Calculated properties

formula & space group & system & experiment & functional & cell volume per atom [Å³ per atom] \\
\hline
cubic BeRh6ZrSc & F-43m, #216 & - & - & r2SCAN & 14.4 \\
tetragonal TaK2O3F & I4mm, #107 & - & - & r²SCAN+rVV10 & 15.1 \\
tetragonal Ga9Ru3Fe2Gd2 & I4/mmm, #139 & - & - & r2SCAN & 15.7 \\
tetragonal La2BaSe4 & I-42d, #122 & - & - & r2SCAN & 28.8 \\
orthorhombic Pd3Na2H8 & Cmmm, #65 & - & - & r2SCAN & 9.0 \\
triclinic VAlO4 & P-1, #2 & non-spin-polarized & - & r2SCAN & 9.2 \\
hexagonal HgPdSm & P-62m, #189 & - & volume = 21.73 Å³/atom (diffraction) & PBE & 22.7 \\
triclinic S2O3Cl4 & P-1, #2 & non-spin-polarized & - & r²SCAN+D4 & 22.3 \\
orthorhombic AlAu2La & Cmcm, #63 & - & - & PBE & 21.8 \\
hexagonal MnScGe & P-62m, #189 & - & - & PBE & 16.4 \\
Na4P2O7 & Cm & - & Na4P2O7 (P212121): volume = 13.09 Å³/atom (diffraction) & r2SCAN & 13.0 \\
tetragonal BeCN2 & I-42d, #122 & - & - & PBE & 9.7 \\
tetragonal MnCsN & P4/nmm, #129 & - & - & r2SCAN & 26.0 \\
trigonal Pd2NiH & P-3m1, #164 & - & - & r2SCAN & 11.0 \\
KSn & C2/c & - & KSn (I41/acd): volume = 37.93 Å³/atom (295 K, diffraction) & r2SCAN & 39.8 \\
WCr6Pt & Pm-3 & - & - & r2SCAN & 13.9 \\
La9Hg3N4 & P4/mmm & no spin & - & r2SCAN & 25.1 \\
tetragonal VAgO3 & I41, #80 & - & VAgO3 (C2/c): volume = 14.08 Å³/atom (diffraction) & r²SCAN+U & 12.2 \\
tetragonal SnHgK2Te4 & I-42m, #121 & - & - & r²SCAN+rVV10 & 33.8 \\
tetragonal AlMgBO4 & I-4, #82 & - & AlMgBO4 (Pnma): volume = 8.66 Å³/atom (diffraction) & r2SCAN & 10.1 \\
MnAlSi & F222 & - & - & PBE & 12.2 \\
triclinic KHP2O6 & P1, #1 & - & - & r2SCAN & 13.9 \\
MnV2O5 & P-1 & - & - & PBE+U & 10.9 \\
tetragonal Fe4La2Sr2O11 & P4/mmm, #123 & - & - & r2SCAN & 12.6 \\